Computed values

compound & symmetry & experimental value & theory & atomic volume [A^3/atom] \\
\hline
pyrochlore Cd$_{2}$Sb$_{2}$O$_{7}$ & - & - & r2SCAN & 12.4 \\
Ca4P2S & Cmmm & - & r2SCAN & 28.6 \\
LaKTe$_{2}$ & R-3m, no. 166 & volume 38.36 Å³/atom (diffraction) & r2SCAN & 39.3 \\
BeCa$_{2}$GeSiO$_{7}$ & P2$_{1}$, no. 4 & - & r2SCAN+rVV10 & 11.7 \\
PdMgSr & Pnma, no. 62 & - & r2SCAN & 25.0 \\
Pt2W3O12 & Cmm2 & - & r2SCAN & 12.0 \\
Ba4Cu5Ag & P21/m & - & r2SCAN & 29.0 \\
In2Se3 & Cm & In2Se3 (R-3m): volume 27.85 Å³/atom (diffraction) & r2SCAN+rVV10 & 27.4 \\
WRe2Co & Cmcm & - & r2SCAN & 13.9 \\
Al$_{2}$Ga$_{2}$CuLiRb$_{2}$S$_{8}$ & C2/c, no. 15 & - & r2SCANh & 22.7 \\
NbTi$_{3}$C$_{4}$ & Pm-3m, no. 221 & - & r2SCAN & 10.4 \\
La12ThAl3N6 & P4/mmm & - & r2SCAN & 24.6 \\